| Compound | Space group | Case | Method | Remark | Result | observed |
|---|---|---|---|---|---|---|
| Pt2CdZn(110) surface | No. 123 | d_slab = 4.1 Å | r2SCAN | - | vacuum work function 4.71 eV | - |
| IrNiSi2(100) surface | No. 31 | d_slab = 7.0 Å | LDA | - | DOS near EF (about ±0.2 eV) 0.509 states/eV per atom | - |
| TaN | - | (10-10) surface slab, ~8 Å thick | r2SCAN | - | vacuum work function 3.99 eV | - |
| hexagonal La2O3 | - | neutral copper interstitial, supercell size: 30 atoms | PBEsol | - | max. displacement of host atoms 0.187 Å | - |
| LiAuI4 | No. 14 | freestanding sheet, number of layers: 1 | HSE06@PBE | - | CBM depth below vacuum 5.13 eV | - |
| Ta2MoCo(110) surface | No. 225 | d_slab = 4.4 Å | PBEsol | - | DOS near EF (about ±0.2 eV) 1.345 states/eV per atom | - |
| Be6ZnCdO8 | No. 44 | - | PBE+D3 | - | me* 0.45 mₑ | - |
| InGaAlP3 | Imm2 | neutral In vacancy, 30-atom cell | PBEsol | - | average outward breathing displacement of the defect's nearest neighbours -0.354 Å; max. displacement of host atoms 0.437 Å | - |
| Ti2Se3S | - | freestanding sheet | HSE06 | - | calculated band gap 1.34 eV | - |
| cubic AlP(110) surface | - | d_slab = 11.7 Å | PBE | - | CBM depth below vacuum 4.43 eV | - |
| In2Ga2P3As | No. 38 | - | r2SCAN | - | bulk modulus K 75 GPa | - |
| ZrN | - | (10-10) film, about 11 Å thick | r2SCAN | - | vacuum work function 3.99 eV | - |
| CsHF2 | No. 140 | - | LDA | - | static dielectric constant κ 6.0 | - |
| InGa3Sb4 | No. 215 | - | MACE-MPA-0 (machine-learned potential) | - | bulk modulus K 47 GPa | - |
| NaCu4S4 | P-3m1 | - | PBEsol | - | atomic volume 16.4 Å3/atom | - |
| InGa3As4 | No. 156 | - | HSE03 | - | calculated band gap 0.61 eV | In0.25Ga0.75As (alloy, F-43m): band gap 1.18 eV (film, strained on GaAs, optical measurement) |
| PtNiCuAl2 | No. 156 | - | revPBE | - | DOS near EF (about ±0.2 eV) 0.442 states/eV per atom | - |
| Cd2MgZnSn4O12 | R3 | - | PBE | - | atomic volume 12.7 Å3/atom | - |
| demicheleite-(Br) (BiSBr) | Pnma | - | PBE+D3 | doubtful: it includes the strain energy of another functional's geometry | ΔEf -0.69 eV/atom | formation enthalpy -168 kJ/mol, or -0.581 eV per atom (give or take 0.02, at 298 K, from decomposition pressures) |
| Au4CuAgSn6 | No. 156 | - | MACE-MPA-0 (machine-learned potential) | - | GH 14.99 GPa; Hill Young's modulus EH 41.81 GPa; highest phonon frequency at q = 0 for the cell used in the calculation 178.8 cm-1; energy of mixing ΔE_mix (reference states: Au2CuSn3 and Au2AgSn3, both in space group P-6m2) 0.215 meV/atom; isotropic Poisson ratio (VRH) 0.395; polycrystalline P-wave velocity 2.939 km s⁻¹ | - |
| HfZrSe4 | No. 119 | neutral missing hafnium atom, vs. pure elements, 30 atoms/cell | PBEsol | - | ΔEf 6.00 eV | - |
| HfCr2 | P63/mmc | (10-10) surface, 4.3 Å film | PBEsol | - | DOS near EF (about ±0.2 eV) 1.396 states/eV per atom | - |
| La2I3Br3 | No. 143 | neutral bromine-on-iodine antisite, supercell size: 24 atoms | PBEsol | - | calculated largest gap near EF 2.639 eV; calculated E_LUMO − E_HOMO 2.639 eV | - |
| HfTiSi2(010) surface | No. 26 | d_slab = 15.3 Å | PBEsol | - | vacuum work function 3.98 eV | - |